PET-OMat-S (machine-learned potential) predicts that In3Al3PAs5 (P3m1, trigonal) has a GH of 31.66 GPa, a Young's modulus (Voigt–Reuss–Hill average) of 80.35 GPa, a stiffness matrix element C11 of 102.1 GPa, a stiffness matrix element C12 of 40.45 GPa, a stiffness matrix element C13 of 28.96 GPa and a stiffness matrix element C33 of 121.0 GPa.
PET-OMat-S (machine-learned potential) predicts that Pd3Ga2Sb2 (C2/m, monoclinic) has a GH of 25.11 GPa and a Young's modulus (Voigt–Reuss–Hill average) of 68.97 GPa.
PET-OMat-S (machine-learned potential) gives ZnMnSSe (R3m) (remark: not the ground state) a GH of 23.64 GPa, a Young's modulus (Voigt–Reuss–Hill average) of 63.61 GPa, a stiffness matrix element C11 of 103.3 GPa, a stiffness matrix element C12 of 47.11 GPa, a stiffness matrix element C13 of 47.18 GPa and a stiffness matrix element C33 of 131.2 GPa.
DFT (PBEsol) gives cadmium(II) chloride (CdCl2) (Pnnm, orthorhombic) (same cell size and shape as CaCl2) a GH of 8.42 GPa, a Young's modulus (Voigt–Reuss–Hill average) of 22.15 GPa, a Poisson's ratio (Hill) of 0.316, an aggregate compressional wave velocity VP of 2.899 km/s and a transverse elastic wave velocity in the polycrystal of 1.505 km/s.
SevenNet-l3i5 (machine-learned potential) gives TaNb3Co8 (R3m) a GH of 71.85 GPa, a Young's modulus (Voigt–Reuss–Hill average) of 194.9 GPa, a stiffness matrix element C11 of 335.0 GPa, a stiffness matrix element C12 of 183.0 GPa, a stiffness matrix element C13 of 167.9 GPa and a stiffness matrix element C33 of 326.8 GPa.
MACE-MPA-0+D3(BJ) (machine-learned potential) gives BaCaTi2O6 (Fm-3m, cubic) (same cell size and shape as BaSrTi2O6) a GH of 106.0 GPa, a Young's modulus (Voigt–Reuss–Hill average) of 263.7 GPa, a stiffness matrix element C11 of 300.7 GPa, a stiffness matrix element C12 of 107.3 GPa, a stiffness matrix element C44 of 112.7 GPa and a Poisson's ratio (Hill) of 0.244.
SevenNet-l3i5 (machine-learned potential) gives RuNi3GeSi3 (Pm, monoclinic) a GH of 51.50 GPa, a Young's modulus (Voigt–Reuss–Hill average) of 140.9 GPa, a Poisson's ratio (Hill) of 0.368, an aggregate compressional wave velocity VP of 5.970 km/s, a transverse elastic wave velocity in the polycrystal of 2.729 km/s and a θD from elastic constants of 389.2 K.
As measured, Se (P3121) has a shear modulus of 9 GPa, a Young's modulus of 24 GPa, a C11 of 18.7 GPa (hexagonal, single crystal, 300 K), a C12 of 7.1 GPa (hexagonal, single crystal, 300 K) and a C13 of 26.2 GPa (hexagonal, single crystal, 300 K). AM05 predicts that Se (P3121) has a GH of 11.89 GPa, a Young's modulus (Voigt–Reuss–Hill average) of 28.42 GPa, a stiffness matrix element C11 of 16.47 GPa, a stiffness matrix element C12 of 3.87 GPa and a stiffness matrix element C13 of 16.89 GPa.
PET-MAD-S 1.6 (machine-learned potential) gives AgAlTe2 (R-3m) a GH of 24.15 GPa, a Young's modulus (Voigt–Reuss–Hill average) of 63.63 GPa, a stiffness matrix element C11 of 101.0 GPa, a stiffness matrix element C12 of 38.16 GPa, a stiffness matrix element C13 of 40.11 GPa and a stiffness matrix element C33 of 84.99 GPa.
DFT (PBE) gives InGaAl2N4 (P-4m2) a GH of 91.78 GPa, a Young's modulus (Voigt–Reuss–Hill average) of 232.9 GPa, a stiffness matrix element C11 of 324.6 GPa, a stiffness matrix element C12 of 48.55 GPa and a stiffness matrix element C13 of 131.9 GPa.
MEAM (force field) predicts that Mn3Fe4Ni (C2/m, monoclinic) has a GH of 67.82 GPa and a Young's modulus (Voigt–Reuss–Hill average) of 178.3 GPa.
DFT (PBEsol) predicts that Rb2PtH4 (I4/mmm, tetragonal) (same cell size and shape as K2PtH4) has a GH of 6.35 GPa, a Young's modulus (Voigt–Reuss–Hill average) of 17.70 GPa, a stiffness matrix element C11 of 29.83 GPa, a stiffness matrix element C12 of 24.21 GPa and a stiffness matrix element C13 of 26.76 GPa.
MACE-MPA-0 (machine-learned potential) predicts that mercury oxide (HgO) (F-43m, cubic) has a GH of 5.23 GPa, a Young's modulus (Voigt–Reuss–Hill average) of 15.37 GPa, a stiffness matrix element C11 of 83.30 GPa, a stiffness matrix element C12 of 80.74 GPa, a stiffness matrix element C44 of 11.98 GPa and a Poisson's ratio (Hill) of 0.469.
PET-OMat-S (machine-learned potential) gives In2TeS (R-3m, rhombohedral) a GH of 12.73 GPa, a Young's modulus (Voigt–Reuss–Hill average) of 35.00 GPa, a stiffness matrix element C11 of 68.73 GPa, a stiffness matrix element C12 of 42.48 GPa, a stiffness matrix element C13 of 36.99 GPa and a stiffness matrix element C33 of 54.29 GPa.
MACE-MPA-0 (machine-learned potential) gives SnSiGe2 (P-4m2) a GH of 23.16 GPa, a Young's modulus (Voigt–Reuss–Hill average) of 61.17 GPa, a stiffness matrix element C11 of 88.79 GPa, a stiffness matrix element C12 of 34.69 GPa, a stiffness matrix element C13 of 45.95 GPa and a stiffness matrix element C33 of 80.31 GPa.
PET-OMat-S (machine-learned potential) predicts that Cs2Pb2Br5I (Cmmm, orthorhombic) has a GH of 6.91 GPa and a Young's modulus (Voigt–Reuss–Hill average) of 18.32 GPa.
PET-OMat-S (machine-learned potential) gives RuCoPtSi6 (P3m1, trigonal) a GH of 39.34 GPa, a Young's modulus (Voigt–Reuss–Hill average) of 108.9 GPa, a stiffness matrix element C11 of 204.0 GPa, a stiffness matrix element C12 of 115.5 GPa, a stiffness matrix element C13 of 143.0 GPa and a stiffness matrix element C33 of 202.2 GPa.
PET-MAD-S 1.6 (machine-learned potential) predicts that MgZn4S4Se (R3m) has a GH of 29.68 GPa, a Young's modulus (Voigt–Reuss–Hill average) of 77.74 GPa, a stiffness matrix element C11 of 110.9 GPa, a stiffness matrix element C12 of 51.53 GPa, a stiffness matrix element C13 of 40.29 GPa and a stiffness matrix element C33 of 127.1 GPa.
PET-OMat-S (machine-learned potential) gives HfZrNbN3 (Imm2, orthorhombic) a GH of 120.3 GPa, a Young's modulus (Voigt–Reuss–Hill average) of 312.4 GPa, a Poisson's ratio (Hill) of 0.298, an aggregate compressional wave velocity VP of 6.588 km/s, a transverse elastic wave velocity in the polycrystal of 3.533 km/s and a θD from elastic constants of 518.6 K.
DFT (r2SCAN) predicts that YCd4SbO4 (P4/mmm, tetragonal) (same cell size and shape as YCd4AsO4) has a GH of 36.84 GPa, a Young's modulus (Voigt–Reuss–Hill average) of 99.92 GPa, a stiffness matrix element C11 of 182.8 GPa, a stiffness matrix element C12 of 105.8 GPa and a stiffness matrix element C13 of 77.94 GPa.
SevenNet-l3i5 (machine-learned potential) predicts that CoCuGaSb (Pmc21, orthorhombic) has a GH of 18.37 GPa and a Young's modulus (Voigt–Reuss–Hill average) of 51.75 GPa.
MACE-MPA-0 (machine-learned potential) predicts that TaNbN2 (Imm2, orthorhombic) has a GH of 145.1 GPa, a Young's modulus (Voigt–Reuss–Hill average) of 380.8 GPa, a Poisson's ratio (Hill) of 0.312, an aggregate compressional wave velocity VP of 6.811 km/s, a transverse elastic wave velocity in the polycrystal of 3.562 km/s and a θD from elastic constants of 534.1 K.
DFT (PBE) gives indium monobromide (InBr) (Cmcm, orthorhombic) a GH of 4.38 GPa and a Young's modulus (Voigt–Reuss–Hill average) of 11.78 GPa.
DFT-LDA gives Si7Ge (P-43m, cubic) a GH of 60.47 GPa, a Young's modulus (Voigt–Reuss–Hill average) of 148.2 GPa, a stiffness matrix element C11 of 150.7 GPa, a stiffness matrix element C12 of 59.70 GPa and a stiffness matrix element C44 of 73.15 GPa.
DFT (PBEsol) predicts that MgSnN2 (R3m) has a GH of 55.53 GPa, a Young's modulus (Voigt–Reuss–Hill average) of 144.7 GPa, a stiffness matrix element C11 of 228.2 GPa, a stiffness matrix element C12 of 86.70 GPa, a stiffness matrix element C13 of 60.29 GPa and a stiffness matrix element C33 of 230.7 GPa.
Experimentally, BAs (cubic, F-43m) has a Young's modulus of 388 GPa (single crystal). Experimentally, BAs (zincblende, F-43m) has a shear modulus of 128 GPa (single crystal, averaged). DFT-LDA gives boron monoarsenide (BAs) (P-6m2, hexagonal) a GH of 41.02 GPa, a Young's modulus (Voigt–Reuss–Hill average) of 101.5 GPa, a stiffness matrix element C11 of 363.7 GPa, a stiffness matrix element C12 of 112.4 GPa and a stiffness matrix element C13 of 0.72 GPa.
As measured, NiO (R-3m) has a shear modulus of 90.5 GPa (trigonal, single crystal, 296 K, Hill average from single-crystal constants, ultrasonic pulse) and a Young's modulus of 231.9 GPa (single crystal, 298 K, Voigt-Reuss-Hill average of measured pseudocubic elastic constants). DFT (PBE) predicts that nickel monoxide (NiO) (R-3m, rhombohedral) has a GH of 76.65 GPa, a Young's modulus (Voigt–Reuss–Hill average) of 203.4 GPa, a stiffness matrix element C11 of 295.7 GPa, a stiffness matrix element C12 of 141.4 GPa, a stiffness matrix element C13 of 155.1 GPa and a stiffness matrix element C33 of 270.7 GPa.
PET-OMAD-S (machine-learned potential) gives Cd4Rh2HgSi (R3m, rhombohedral) a GH of 14.51 GPa, a Young's modulus (Voigt–Reuss–Hill average) of 40.81 GPa, a stiffness matrix element C11 of 123.7 GPa, a stiffness matrix element C12 of 89.43 GPa, a stiffness matrix element C13 of 57.02 GPa and a stiffness matrix element C33 of 66.43 GPa.
DFT-LDA predicts that KC (I41/acd, tetragonal) has a GH of 9.57 GPa, a Young's modulus (Voigt–Reuss–Hill average) of 25.59 GPa, a stiffness matrix element C11 of 37.59 GPa, a stiffness matrix element C12 of 21.14 GPa and a stiffness matrix element C13 of 18.47 GPa.
PET-OMat-S (machine-learned potential) gives Sc5GaN6 (C2/m) a GH of 125.9 GPa, a Young's modulus (Voigt–Reuss–Hill average) of 310.0 GPa, a Poisson's ratio (Hill) of 0.231, an aggregate compressional wave velocity VP of 8.806 km/s, a transverse elastic wave velocity in the polycrystal of 5.208 km/s and a θD from elastic constants of 765.8 K.
When BP (F-43m) is measured, the shear modulus is 136 GPa, the Young's modulus is 324 GPa and the Poisson's ratio is 0.19. r²SCAN+rVV10 gives BP (P63/mmc) a GH of 49.56 GPa, a Young's modulus (Voigt–Reuss–Hill average) of 121.2 GPa, a relative energy E_rel (reference: P-6m2 structure) of -4.30 meV/atom and a Poisson's ratio (Hill) of 0.223.
As measured, SnO2 (P42/mnm) at ambient pressure has a shear modulus of 101.7 GPa, a Young's modulus of 263 GPa (298 K), a C12 of 177.2 GPa (single crystal) and a C13 of 155.5 GPa (single crystal). As measured, SnO2 (cassiterite (rutile structure), P42/mnm) at ambient pressure has a C11 of 261.7 GPa (298 K) and a C33 of 449.6 GPa (298 K). MACE-MPA-0+D3(BJ) (machine-learned potential) predicts that rutile stannic oxide (under 8 GPa pressure) has a GH of 71.60 GPa, a Young's modulus (Voigt–Reuss–Hill average) of 194.6 GPa, a stiffness matrix element C11 of 254.6 GPa, a stiffness matrix element C12 of 229.5 GPa, a stiffness matrix element C13 of 177.4 GPa and a stiffness matrix element C33 of 413.5 GPa.